{"formula": "cubic ZrSiO4", "sg": "F-43m", "xc": "HSE06@PBE", "calculated smallest valence-to-conduction band gap at the same k-point [eV]": 6.480}
{"formula": "monoclinic Al2Ga2N3Sb", "sg": "Pm", "xc": "PBEsol", "E_form [eV atom⁻¹]": -0.60}
{"formula": "monoclinic ordered NiGe0.5Si0.5", "sg": "P21", "xc": "MACE-MPA-0 (machine-learned potential)", "atomic volume [Å³ per atom]": 12.1}
{"formula": "monoclinic ordered In0.5Al0.5Sb", "sg": "Cm", "xc": "PBE", "me* [m0]": 0.05}
{"formula": "Li3N", "sg": "P6/mmm", "case": "+2% biaxial strain in the (0001) plane, other dimensions held", "xc": "PBE+D3", "calculated smallest valence-to-conduction band gap at the same k-point [eV]": 1.295}
{"formula": "spinel Cr2NiO4", "sg": "Fd-3m", "case": "-2.25% uniaxial strain along [001]", "xc": "r2SCAN", "magnetization M [μ_B/atom]": 0.57, "measured": "unstrained Cr2NiO4 (spinel, Fd-3m): saturation moment per atom = 0.0457 μB"}
{"formula": "tetragonal PtSi4", "sg": "P4/nbm", "case": "-4.5% uniaxial strain along [100]", "xc": "PBE", "ΔE vs. the undeformed cell [meV atom⁻¹]": 5.604, "σ_uniaxial (tensile > 0) [GPa]": -1.519}
{"formula": "monoclinic ZrHf5N6", "sg": "C2/m", "case": "-1% biaxial strain in the (001) plane", "xc": "PBEsol", "atomic volume [Å³ per atom]": 11.3}
{"formula": "rhombohedral AuPt", "sg": "R-3m", "xc": "RPBE", "B0 [GPa]": 180}
{"formula": "orthorhombic NaBO2", "sg": "Amm2", "xc": "MACE-MPA-0 (machine-learned potential)", "E_form [eV atom⁻¹]": -2.19, "measured": "NaBO2 (R-3c): formation enthalpy = -977 kJ/mol (298 K)"}
{"formula": "tetragonal Bi2Th", "sg": "P4/nmm", "xc": "PBEsol", "lowest ω_opt(Γ) (< 0 if imaginary) [1/cm]": 40.31}
{"formula": "hexagonal WAsI", "sg": "P-6m2", "xc": "rev-vdW-DF2", "a-axis lattice constant [Å]": 3.393, "cell parameter along the c axis [Å]": 12.96, "crystal density [g/cc]": 9.917, "average nearest-neighbor distance [Å]": 2.690}
{"formula": "VHfCN", "sg": "P4/mmm", "xc": "PBE", "average DOS within approximately ±0.2 eV of the Fermi level [states/eV per atom]": 0.659}
{"formula": "rhombohedral AlScCO", "sg": "R-3m", "xc": "LAK", "remark": "doubtful: it includes the strain energy of another functional's geometry", "E_form [eV atom⁻¹]": -1.93}
{"formula": "hexagonal SnNbS4", "sg": "P-6m2", "xc": "LDA", "lowest ω_opt(Γ) (< 0 if imaginary) [1/cm]": 36.25}
{"formula": "cubic FeZrSr2O6", "sg": "Fm-3m", "xc": "LDA", "magnetization M [μ_B/atom]": 0.20}
{"formula": "pyrochlore Ti2La2O7", "xc": "r2SCAN", "atomic volume [Å³ per atom]": 12.9, "measured": "Ti2La2O7 (P21): volume = 12.65 Å³/atom (diffraction)"}
{"formula": "LiAgClBr", "sg": "P4/mmm", "case": "+1.2% biaxial strain in the (100) plane", "xc": "MACE-MPA-0 (machine-learned potential)", "ΔE vs. the undeformed cell [meV atom⁻¹]": 0.885, "half-trace of the in-plane stress tensor (compression negative) [GPa]": 0.530}
{"formula": "Ag2Se", "sg": "I4/mmm", "xc": "PBE", "calculated band-gap energy [eV]": 0.00, "measured": "Ag2Se (phase not stated): band gap = 0.15 eV (298 K, direct)"}
{"formula": "Sr2HfTiO6", "sg": "Amm2", "xc": "PET-OMat-S+D3(BJ) (machine-learned potential)", "atomic volume [Å³ per atom]": 13.1}
{"formula": "orthorhombic TiZrBa2O6", "sg": "Pmm2", "xc": "optB86b-vdW", "calculated smallest valence-to-conduction band gap at the same k-point [eV]": 2.720}
{"formula": "MgHg3Ge2Se8", "sg": "C2", "xc": "HSE06", "calculated smallest valence-to-conduction band gap at the same k-point [eV]": 1.326}
{"formula": "Ga5As4Sb", "sg": "R3m", "case": "-1.2% uniaxial strain along [0001]", "xc": "PBEsol", "calculated band-gap energy [eV]": 0.00}
{"formula": "tetragonal ordered Cd0.5Zn0.5Te", "sg": "P-4m2", "xc": "PET-MAD-S 1.6 (machine-learned potential)", "atomic volume [Å³ per atom]": 31.7}